Task: estimate the r2SCAN result for Zn2SiO4 (I-42m) (at 6 GPa).
Answer: cell volume per atom 11.7 Å³ per atom
Experiment gives Zn2SiO4 (R-3) at ambient pressure a volume of 12.52 Å³/atom (diffraction).

Q: What does r2SCAN give for cubic Au2HfMg (Fm-3m)?
A: The calculated energy gap is 0.00 eV.